Al2BAs2O8(AsO4) (space group C2)
functional: DFT (r2SCAN)
V/N: 12.4 A^3/atom

BOCl (space group Pca21)
functional: r2SCAN+D4
V/N: 12.6 A^3/atom

HfNbS (space group P4/nmm)
functional: r2SCAN+rVV10
V/N: 17.9 A^3/atom

BiBr2Cl (space group C2/m)
functional: HSE06+D3
V/N: 33.1 A^3/atom

HgPbP14 (space group Pnma)
functional: DFT (r2SCAN)
V/N: 22.5 A^3/atom
experiment: volume 21.27 Å³/atom (diffraction)

VRuSb (space group I4mm)
functional: r2SCAN+rVV10
V/N: 18.8 A^3/atom

Rh6PbGe3Sb (space group P-6m2)
functional: DFT (r2SCAN)
V/N: 16.2 A^3/atom

PdAsSe (space group P213)
functional: DFT (r2SCAN)
V/N: 19.3 A^3/atom
experiment: volume 18.87 Å³/atom (diffraction)

Sr2YO2(AsO4) (space group Cmc21)
functional: DFT (PBE)
V/N: 16.2 A^3/atom

CsSiN2H (space group C2/c)
functional: DFT (r2SCAN)
V/N: 15.9 A^3/atom

NaNi3O6 (space group C2/m)
functional: DFT (r2SCAN)
V/N: 11.5 A^3/atom

Th2N2ICl (space group P4mm)
functional: DFT (r2SCAN)
V/N: 23.3 A^3/atom

Mg2Ni2Al (space group I4/mmm)
functional: DFT (PBEsol)
V/N: 14.5 A^3/atom

Ruddlesden-Popper Sr2CoO4
functional: r2SCAN+U
V/N: 13.1 A^3/atom

PbMgCl6 (space group P312)
functional: r2SCAN+rVV10
V/N: 26.3 A^3/atom

γ-titanium monoaluminide
functional: DFT (r2SCAN)
V/N: 16.1 A^3/atom